Computed values

Fe2Co2BC in Pm, monoclinic / PBEsol / formation energy from the elements -0.03 eV atom⁻¹
BaMnSb2 in I4/mmm, tetragonal, under biaxial strain of +1% in the (001) plane / PBEsol / V/N 29.0 Å³ per atom [experiment: unstrained BaMnSb2 (I4/mmm): volume 31.22 Å³/atom (diffraction)]
Sb2S3 in R-3m / PET-OMat-S+D3(BJ) (machine-learned potential) / K0 39 GPa [experiment: Sb2S3 (Pnma): bulk modulus 27.2 GPa (300 K, synchrotron powder XRD)]
CaFeAlO4 in Ccc2, orthorhombic / PBE+U / net spin moment 0.00 μB/atom
ordered AlP0.5As0.5 in R3m, rhombohedral / r2SCAN (remark: doubtful: it includes the strain energy of another functional's geometry) / configurational energy (P-4m2 ordering taken as zero) 1.590 meV per atom
Ni2Fe2N in P4/mmm / PBE / net spin moment 1.23 μB/atom
Pt3NiSi4 in Pm, monoclinic / PBE / average DOS within approximately ±0.2 eV of the Fermi level 0.287 states/eV per atom
In2B2N3As in Cm, monoclinic / PBE / shortest bond length from As to its first coordination sphere 2.146 angstrom / longest As bond length in the first coordination shell 2.149 angstrom